Tl2SiF6 (Fm-3m): theory against experiment

Density. Calculations give 6.151 g/cm³ with GGA-PBEsol, 6.08 g/cm³ with r2SCAN meta-GGA, 6.32 g/cm³ with r²SCAN+rVV10 and 6.04 g/cm³ with r²SCAN0. Measurements give 5.72 g/cm³.

Highest zone-center phonon (calculated without LO-TO splitting). Calculations give 713 cm⁻¹ with r2SCAN meta-GGA, 700.3 cm⁻¹ with GGA-PBEsol and 715 cm⁻¹ with r²SCAN+rVV10. Experiment gives 690 cm⁻¹ (powder, ATR infrared spectroscopy).

Lattice constant a. Calculations give 8.418 Å with r2SCAN meta-GGA and 8.41 Å with GGA-PBEsol. Measurements give 8.6 Å (J1_1 (K2PtCl6 type), diffraction), 8.568 Å (298 K, X-ray powder diffraction), 8.475 Å (single crystal, 100 K, single-crystal X-ray diffraction) and 8.563 Å (293 K, powder X-ray diffraction).